| compound | space group | case | functional | remark | result | lab value |
|---|---|---|---|---|---|---|
| Ca2CN2F2 | P-3m1 | - | HSE | - | computed smallest valence-to-conduction band gap at the same k-point 5.316 eV | - |
| Y₆LuScO₂ | Fm3̄m, cubic | - | rMS-RPBEl | - | density of states within about 0.2 eV of the Fermi energy 1.296 states/eV per atom | - |
| Ge3P4 | Fd-3m | - | HISS | - | atomic volume 18.7 Å³ per atom | - |
| Sr3SSe2 | P-3m1 | - | Hartree-Fock | - | computed band gap 9.08 eV | - |
| Sr₂AuAs | R3m, rhombohedral | - | GGA-PBEsol | - | elastic constant C33 49.35 GPa; elastic constant C44 15.80 GPa; Hill-averaged Poisson ratio 0.298; polycrystalline longitudinal sound velocity 2.998 km s⁻¹; v_t (polycrystal) 1.609 km s⁻¹; elastic-constant Debye temperature T_D 169.0 K | - |
| rutile SnO₂ | P4₂/mnm, tetragonal | +1.5% shear deformation between [001] and [110] | AM05 | - | elastic strain energy 0.786 meV per atom; shear stress τ 1.362 GPa | - |
| CsTaO3 | R-3 | - | LDA | doubtful: it relaxed to a cell whose proportions differ from the given one's by over 8% | computed band gap 4.13 eV | - |
| TiNbMn₄ | F4̄3m, cubic | - | PBEsol+SOC | - | density of states within about 0.2 eV of the Fermi energy 1.343 states/eV per atom; largest local spin magnetic moment μ_spin 0.820 Bohr magnetons; maximum absolute site-resolved orbital moment m_orb 0.003 Bohr magnetons | - |
| PbSn5Se6 | C2/m | +2.4% shear strain between [001] and [010] | HISS | - | computed band gap 0.00 eV | - |
| CaMnF₆ | R3̄, rhombohedral | biaxially strained by +1.5% in the (0001) plane | r2SCAN+rVV10 | doubtful: it relaxed to a cell whose proportions differ from the given one's by over 8% | magnetization M 0.38 μ_B/atom | - |
| Ga₂O₃ | Pbcn, orthorhombic | biaxially strained by +0.5% in the (010) plane | MACE-MPA-0 (machine-learned potential) | - | elastic strain energy 0.540 meV per atom; mean biaxial stress (tension positive) 1.768 GPa | - |
| MgCdO2 | R3m | +1.2% biaxial strain in the (0001) plane | GGA-PBEsol | - | atomic volume 14.2 Å³ per atom | - |
| MgCd₅S₄Te₂ | P1, triclinic | - | PET-MAD-S 1.6 (machine-learned potential) | - | minimum optical phonon frequency ω_min at the Γ point (imaginary modes negative) 34.70 1/cm | - |
| ZrCoGe₂ | P4/nmm, tetragonal | - | MACE-MPA-0 (machine-learned potential) | without LO-TO splitting | highest-frequency Γ mode without LO–TO splitting 294 1/cm | - |
| MgHg₄SSeTe₃ | Cm, monoclinic | - | HISS | - | atomic volume 30.8 Å³ per atom | - |
| ZnTe | F-43m | - | MS2 | - | atomic volume 27.8 Å³ per atom | volume 28.22 Å³/atom (diffraction) |
| L10 NbIr | - | biaxially strained by -0.8% in the (110) plane | r²SCAN | - | minimum optical phonon frequency ω_min at the Γ point (imaginary modes negative) 146.7 1/cm | - |
| Pt₂Al₃ | P3̄m1, trigonal | - | LDA | without LO-TO splitting | highest-frequency Γ mode without LO–TO splitting 364 1/cm | - |
| MoAgGa₂ | P4/mmm, tetragonal | - | r²SCAN | - | basal-plane resistivity due to electron-phonon scattering at 300 K 26.27 μΩ cm; e-ph resistivity at 300 K (I ∥ c) 20.92 μΩ cm; electron-phonon coupling strength λ 0.599; electronic MFP λ_e (T = 300 K) 7.003 nm | - |
| ZrRuZn₂ | P4/mmm, tetragonal | - | vdW-DF-cx | - | formation energy from the elements -0.25 eV atom⁻¹ | - |
| RbCsAgAu3P2 | Cm | - | GGA-PBEsol | doubtful | mean electronic dielectric constant ε_∞ 10.07; long-wavelength index of refraction (isotropic average) 3.174 | - |
| Al₄N₃Sb | Pmm2, orthorhombic | - | SCAN | - | density of states within about 0.2 eV of the Fermi energy 0.124 states/eV per atom | - |
| Y4O | Pm-3m | - | GGA-PBEsol | doubtful | density of states within about 0.2 eV of the Fermi energy 1.094 states/eV per atom | - |
| In2Ga3Sb2As3 | Imm2 | - | r²SCAN | - | formation energy from the elements -0.30 eV atom⁻¹ | - |
| Ir₃Pd₃Ge₂Si | P6̄, hexagonal | - | r²SCAN | - | atomic volume 14.8 Å³ per atom | - |
| Sc₃Pt₂ | P3̄m1, trigonal | - | MS-B86bl | - | computed band gap 0.00 eV | - |
| CdI2-type SiS2 | P-3m1 | +0.5% uniaxial strain along [11-20] | PBEsol+D3(BJ) | - | atomic volume 17.0 Å³ per atom | unstrained SiS2 (I-42d): volume 21.34 Å³/atom (diffraction) |
| CaMn₂NAs | Cmcm, orthorhombic | - | GGA-PBEsol | not the ground state | computed band gap 0.00 eV | - |
| ordered Ta₀.₅Nb₀.₅Bi | Pmm2, orthorhombic | biaxially strained by +2% in the (010) plane | GGA-PBEsol | doubtful: it relaxed to a cell whose proportions differ from the given one's by over 8%; without LO-TO splitting | highest-frequency Γ mode without LO–TO splitting 210 1/cm | - |
| ZnO | F4̄3m, cubic | ε_[001] = +3%, uniaxial | GGA-PBEsol | without LO-TO splitting | highest-frequency Γ mode without LO–TO splitting 398 1/cm | unstrained ZnO (P63mc): highest zone-centre phonon 551.7 cm⁻¹ (single crystal, 10 K, inelastic neutron scattering) |
| spinel CdIn2O4 | Fd-3m | - | SOGGA11 | - | atomic volume 14.7 Å³ per atom | volume 13.75 Å³/atom (diffraction) |
| ScTiMn4 | F-43m | - | SevenNet-0 (machine-learned potential) | without LO-TO splitting | highest-frequency Γ mode without LO–TO splitting 317 1/cm | - |